compound, space group, measured, theory, result
spinel MnS4Sc2, -, density 3.03 g/cm³ (spinel), r2SCAN+rVV10, ρ_calc 3.07 g/cm^3; energy relative to competing phases -16 meV per atom; cohesion energy 5.37 eV per atom
cubic Ba2O6SbTb, No. 225, volume 15.09 Å³/atom (diffraction), DFT (r2SCAN), volume per atom 15.1 Å³/atom
Mn(BF4)F, C2/c, -, r2SCAN+U, maximum local magnetic moment 4.12 μ_B; magnetization 0.00 T; energy by which FM order is favored over the best competing order -11 meV per magnetic atom
triclinic Ag2CdO4, No. 2, -, DFT (r2SCAN), ΔEf -0.32 eV per atom
monoclinic O4ReRu, No. 12, -, DFT (r2SCAN), maximum local magnetic moment 0.54 μ_B; magnetization 0.14 T; absolute spin polarisation at the Fermi level 56 %; energy by which FM order is favored over the best competing order 5 meV per magnetic atom
tetragonal CoF6HgK, No. 82, -, "a learned potential, on a structure that the potential relaxed and DFT didn't", "mean atomic volume of the structure optimised with a machine-learned potential and not with DFT 15.71 Å³/atom; energy of formation ΔEf from a machine-learned interatomic potential at the geometry optimized with that potential rather than DFT -2.100 eV per atom; MLIP energy above competing phases (MLIP-relaxed structure, no DFT relaxation) 73 meV per atom"
SmMnCoSiC, Cmc21, -, DFT (r2SCAN), ΔEf -0.48 eV per atom
tetragonal Li5O5Ta, No. 82, -, "PBEsol, at 300 K with vibrations", atomic volume at 300 K with phonon contributions (PBEsol) 9.20 Å³/atom
GdRh2, Fd-3m, "formation enthalpy -196 kJ/mol (give or take 0.017, by direct synthesis calorimetry)", DFT (r2SCAN), ΔEf -0.74 eV per atom
wolframite-type GaO4Ta, No. 13, -, DFT (r2SCAN), electronic part of the relative permittivity at the r²SCAN level 4.59
ThMnSi3, I4mm, -, DFT (r2SCAN), maximum local magnetic moment 1.40 μ_B; magnetization 0.15 T; absolute spin polarisation at the Fermi level 0.0 %; energy by which FM order is favored over the best competing order 12 meV per magnetic atom
monoclinic Ba3Nb2O8, No. 5, -, DFT (r2SCAN), magnetic moment per atom 0.00 Bohr magnetons per atom